DFT results

When RbLiMgTe2 (space group I-4m2, #119) is calculated with optPBE-vdW, the m_e* is 0.21 m₀.
Experiment gives Pt2Al3 (P-3m1) a formation enthalpy of -475 kJ/mol (quoted from the de Boer and Pretorius compilations). We ran HSE on Pt2Al3 (space group P-3m1, #164) and found that its ΔH_f is -1.17 eV/atom.
We ran HSE12s on AuPd3 (space group Pmm2, #25) and found that its theoretical bandgap is 0.00 eV.
We ran PET-OMat-S (machine-learned potential) on GaAl3BAs5 (space group R3m, #160) ((0001) in-plane biaxial strain of -2.25%) and found that its atomic volume is 21.0 Å³ per atom.
When CdZn2Se2S (space group Cc, #9) is calculated with MS-B86bl (remark: doubtful: it includes the strain energy of another functional's geometry), the ΔH_f is -0.62 eV/atom.
We ran GGA-PBEsol on HfIr3 (space group Pm-3m) and found that its lowest ω_opt(Γ) (< 0 if imaginary) is 135.8 cm-1.
When H2AsPZrO6 (space group P3m1, #156) is calculated with r2SCAN+D3(BJ), the m_h* (harmonic average over directions) is 1.902 m₀ and the highest phonon frequency at q = 0 for the cell used in the calculation is 2511 cm-1.
When MgScTi (space group P4/nmm, #129) is calculated with MACE-MPA-0 (machine-learned potential), the elastic stiffness coefficient c44 is 47.50 GPa, the Voigt-Reuss-Hill Poisson ratio ν_VRH is 0.285, the speed of sound (longitudinal, polycrystalline) is 5.184 km s⁻¹, the aggregate shear-wave velocity V_S is 2.841 km s⁻¹ and the Debye temperature from elastic constants is 340.4 K.